orthorhombic BaO₂ in Immm by GGA-PBEsol => lowest zone-center optical phonon frequency (negative if imaginary) 89.10 cm⁻¹
CaAl2O4 in P21/m by LDA => V/N 10.0 Å³ per atom; vs experiment: CaAl2O4 (P21/c): volume = 12.73 Å³/atom (diffraction)
Nb2CoNi3Si4 in C222 by vdW-DF-C09 (remark: doubtful: it includes the strain energy of another functional's geometry) => formation energy from the elements -0.58 eV/atom
CsKAl2Pb2 in P4mm, on the lattice of CsKIn2Pb2 by r²SCAN => lowest zone-center optical phonon frequency (negative if imaginary) 35.04 cm⁻¹
rhombohedral Ti₃S₃Se₂Te in R3, uniaxially strained by +2.4% along [0001] by rVV10 => lowest zone-center optical phonon frequency (negative if imaginary) 93.03 cm⁻¹
rhombohedral Ti₄WV₃C₄ in R3m by r²SCAN => mass per unit volume 6.570 g/cm3, average nearest-neighbor distance ⟨dNN⟩ 2.047 Å, lattice parameter along the a axis 5.947 Å, lattice constant c 14.26 Å, mean bond length between the W site and its 3 nearest neighbours 2.136 Å
hexagonal Zr₂Te in P6₃/mmc by LDA (remark: without LO-TO splitting) => highest-frequency Γ mode without LO–TO splitting 241 cm⁻¹
orthorhombic Ta₂ZnAl in Amm2, under biaxial strain of +3% in the (001) plane by GGA-PBEsol (remark: without LO-TO splitting) => highest-frequency Γ mode without LO–TO splitting 356 cm⁻¹